Formula & Space group & Case & Method & Remark & Result & measured \\
\hline
GaCoS₂Cl & No. 21 & - & a test of r²SCAN's magnetic order (no splitting calculated) & - & mean altermagnetic splitting in HSE06 0.000 eV & - \\
PtSr₂H₄ & No. 139 & start: r²SCAN & G₀W₀@r²SCAN & - & least direct gap by G0W0 from r2SCAN 2.04 eV; excess of the least direct gap over the band gap by G0W0 from r2SCAN 0.32 eV & - \\
perovskite TiPrO₃ & - & - & DFT-PBE & 4f moments left out & largest atomic moment 0.47 μB; magnetisation 0.00 T; size of the spin polarisation at Fermi level 0.0 %; lead of parallel spins over the best other order -8 meV per magnetic atom & TiPrO3 (phase not stated): ordered moment = 1.35 μB (for Pr, 7 K, neutron diffraction), saturation moment per atom = 0.1 μB (4.2 K, net moment of non-collinear magnetic structure, magnetization) \\
AlZn₂CsTe₄ & No. 40 & - & DFT-r2SCAN & - & theoretical least direct gap 1.91 eV & - \\
Mn₂ZnRb₂S₄ & No. 134 & - & DFT-r2SCAN & - & largest atomic moment 4.10 μB; magnetisation 0.00 T; lead of parallel spins over the best other order -128 meV per magnetic atom & - \\
Cu₂SrO₃ & No. 65 & - & DFT-r2SCAN & - & volume 13.2 Å³/atom & - \\
KHgCd & Pnma & - & DFT-r2SCAN & - & volume 30.8 Å³/atom & - \\
CdNaAs & No. 62 & - & DFT-HSE06 & - & theoretical band gap 0.23 eV & - \\
Gd₄C₂Cl₅ & No. 71 & - & r²SCAN+rVV10 & - & formation energy -1.92 eV/atom & - \\
AlGaPt & No. 129 & - & DFT-r2SCAN & - & formation energy -0.81 eV/atom & - \\
Cu₂BaSiS₄ & No. 23 & - & DFT-HSE06 & - & theoretical band gap 2.08 eV & - \\
BaCoO3 & Pbcm & - & r²SCAN+U & - & largest atomic moment 2.85 μB; magnetisation 0.00 T; lead of parallel spins over the best other order -227 meV per magnetic atom & BaCoO3 (hexagonal, chains of face-sharing CoO6 octahedra, P63/mmc): ordered moment = 0.53 μB (for Co, neutron powder diffraction) \\
Fe3RhB2 & Fmm2 & - & DFT-r2SCAN & - & largest atomic moment 2.73 μB; magnetisation 1.59 T; size of the spin polarisation at Fermi level 50 %; lead of parallel spins over the best other order 99 meV per magnetic atom & - \\
Fe₂ScGe₂ & No. 57 & - & DFT-PBE & - & largest atomic moment 1.96 μB; magnetisation 0.00 T; lead of parallel spins over the best other order -51 meV per magnetic atom & - \\
Zn₂CoMn₂ & No. 139 & - & DFT-r2SCAN & - & formation energy -0.16 eV/atom & - \\
Mn₂NaAsS & No. 99 & element: Mn & r²SCAN+U+V & - & mean U by linear response in r2SCAN 4.99 eV; mean V to the ligands by linear response in r2SCAN 0.13 eV & - \\